Simulation summary

[DFT (PBEsol)] GaBiSe4 in Cmmm: wavenumber of the lowest-lying optical phonon at the Brillouin zone centre (negative if imaginary) = -73.54 cm^-1
[r2SCAN meta-GGA] PbSiGe2 in C2/m, +3% uniaxial strain along [010]: lattice constant a = 13.93 Å, unit cell dimension b = 4.270 Å, cell parameter along the c axis = 7.236 Å, density = 5.966 g/cm^3, mean nearest-neighbor separation = 2.487 Å, minimum first-shell distance around Si = 2.396 Å
[rev-vdW-DF2] Ba2LaNbO6 in C2/m: formation energy per atom = -3.29 eV atom⁻¹
[HSE06+D3] Li2H6PtO6 in P-3, biaxially strained by -0.75% in the (0001) plane: lattice constant a = 5.271 Å, cell parameter along the c axis = 4.482 Å, density = 4.788 g/cm^3, mean nearest-neighbor separation = 1.180 Å, minimum first-shell distance around H = 0.972 Å, longest center-to-vertex distance in the H coordination polyhedron = 0.972 Å [measured: unstrained Li2H6PtO6 (P-3): a = 5.341 Å]
[r2SCAN meta-GGA] Al2Ga2Sb3P in Cmm2: formation energy per atom = -0.29 eV atom⁻¹
[HSE03] ZrScPd4Zn6 in I4mm: volume per atom = 15.9 Å³ per atom
[r2SCAN meta-GGA] VBiO5 in C2/c, -0.75% biaxial strain in the (001) plane (remark: without LO-TO splitting): ω_max(Γ) = 903 cm^-1
[DFT (PBEsol)] RbSiH3 in P21/m: formation energy per atom = -0.16 eV atom⁻¹
[r2SCAN meta-GGA] Ti3Ru2Au in P4/mmm: formation energy per atom = -0.65 eV atom⁻¹
[r2SCAN meta-GGA] L10 PtMn, uniaxial [001] strain of +1.6%: density = 14.01 g/cm^3, mean nearest-neighbor separation = 2.728 Å, minimum first-shell distance around Pt = 2.728 Å, longest center-to-vertex distance in the Pt coordination polyhedron = 2.823 Å, average Poisson strain = -0.638 %
[rVV10] SrGe2Cl6 in C2/m (remark: doubtful): orientationally averaged effective hole mass (harmonic average) = 2.114 m_0
[DFT (PBEsol)] MgLaZnIn in F-43m: Voigt–Reuss–Hill shear modulus = 21.84 GPa, Young's modulus E in the Hill approximation = 57.82 GPa, stiffness matrix element C11 = 81.82 GPa, stiffness matrix element C12 = 40.98 GPa, stiffness matrix element C44 = 22.85 GPa, polycrystalline Poisson's ratio ν (Hill average) = 0.324
[r2SCAN meta-GGA] CaAl2Te4 in P4/nbm, biaxially strained by -1% in the (001) plane: ΔE vs. the undeformed cell = 1.182 meV/atom, mean biaxial stress (tension positive) = -0.605 GPa
[r²SCAN+D3(BJ)-ATM] CsTiO6Cl in P312, biaxially strained by +2.4% in the (0001) plane (remark: without LO-TO splitting): ω_max(Γ) = 738 cm^-1
[r2SCAN meta-GGA] MgHgTe2 in I-42d, under 3 GPa: calculated lowest direct band-gap energy E_dir = 1.483 eV
[HSE06 hybrid DFT] Fe2Co2Al in R-3m: magnetization M = 1.86 μ_B/atom
[LDA+SOC] Pd3Ag in Pm-3m (remark: doubtful): mean Fermi speed = 2.976 10⁵ m/s
[PBEsol+SOC] Pd3Rh in Pm-3m (remark: doubtful): mean Fermi speed = 2.581 10⁵ m/s
[r2SCAN meta-GGA] LaNiCu2 in R3m: DOS within ~0.2 eV of E_F = 0.523 states/eV per atom, mean Fermi speed = 3.733 10⁵ m/s
[r²SCAN+rVV10] Ti4S3Se3Te2 in P3m1: wavenumber of the lowest-lying optical phonon at the Brillouin zone centre (negative if imaginary) = 14.75 cm^-1
[PET-MAD-S 1.6 (machine-learned potential)] Ba2Cu2STeSe in Cm, biaxially strained by +2% in the (001) plane: volume per atom = 26.5 Å³ per atom
[HLE17] BeZn3STe3 in R3m: conduction-band effective mass = 0.25 m_0
[AM05+U] YScAl4 in F-43m: calculated band gap = 0.00 eV
[r2SCAN meta-GGA] Ga4Te3Se3 in P1, under 2 GPa: longest center-to-vertex distance in the Ga coordination polyhedron = 2.649 Å, volume change = -5.817 %